Computed values

Sn3SiO8 [R-3], +3% uniaxial strain along [11-20], other dimensions held; rigid-ion Morse (force field); strain energy 11.92 meV per atom; uniaxial stress σ (positive in tension) 11.87 GPa
Cu6Ir3Pt [P-6m2], pressurized to 4 GPa; PBE+D3(BJ)-ATM; density of states N(E) averaged over approximately EF ± 0.2 eV 0.937 states/eV per atom
MoN5Ta2W2 [C2], pressurized to 6 GPa; DFT (PBE); calculated bandgap 0.00 eV
Mg3OSn [Pm-3m]; DFT (PBEsol); E_form -1.12 eV per atom
MoSe2Te2W [P3m1]; optB88-vdW (remark: without LO-TO splitting); top zone-centre optical mode 305 1/cm
MoTe8W3 [P-6m2]; r2SCAN+rVV10; E_form -0.14 eV per atom
1T-tin(IV) selenide [P-3m1], -3% (0001) biaxial strain; PBEsol0; calculated bandgap 1.56 eV [observed: SnSe2 (P-3m1): band gap 1.0 eV (n-type)]
BaCdF4 [R-3m]; DFT (PBEsol); E_form -2.96 eV per atom
diantimony trioxide [P-3m1]; PBE+D3(BJ)-ATM; average volume per atom 14.2 Å3/atom [observed: Sb2O3 (Fd-3m): volume 17.10 Å³/atom (diffraction)]
Cr [Im-3m]; DFT (PBEsol); ρ 7.771 g/cm³; average distance from each atom to its closest neighbor 2.435 Å; lattice parameter a 2.811 Å; average Cr-site bond length (8 nearest neighbors) 2.435 Å [observed: density 7.14 g/cm³ (288 to 293 K), a = 2.87 Å (bcc, 298 K)]
AlAs3La2 [P-6m2]; DFT (PBEsol); ρ 5.770 g/cm³; average distance from each atom to its closest neighbor 2.903 Å; lattice parameter a 4.080 Å; unit-cell edge length c 10.57 Å; average La-site bond length (6 nearest neighbors) 3.025 Å
GaIn2N5Sc2 [R3m]; PET-OMAD-S+D3(BJ) (machine-learned potential); stiffness matrix element C44 90.80 GPa; Hill-averaged Poisson ratio 0.285; polycrystalline longitudinal sound velocity 7.028 km/s; polycrystalline shear wave velocity 3.853 km/s; Debye temperature from elastic constants 573.3 K
niobium disulphide, 2D form, in-plane εxx = εyy = -3%; DFT (PBEsol); E_vac − EF 5.34 eV
fluorite-type cobalt disilicide, -1.5% (001) biaxial strain; GFN1-xTB (tight binding); average volume per atom 13.6 Å3/atom [observed: unstrained CoSi2 (Fm-3m): volume 12.87 Å³/atom (diffraction)]
wurtzite mercuric sulfide; r2SCAN meta-GGA; average volume per atom 26.2 Å3/atom [observed: HgS (F-43m): volume 25.05 Å³/atom (diffraction)]
Ni2AuAg [P2/m]; MACE-MPA-0 (machine-learned potential); modulus of rigidity (Hill average) 49.63 GPa; Young's modulus E in the Hill approximation 132.9 GPa; Hill-averaged Poisson ratio 0.339; polycrystalline longitudinal sound velocity 4.122 km/s; polycrystalline shear wave velocity 2.033 km/s; Debye temperature from elastic constants 278.0 K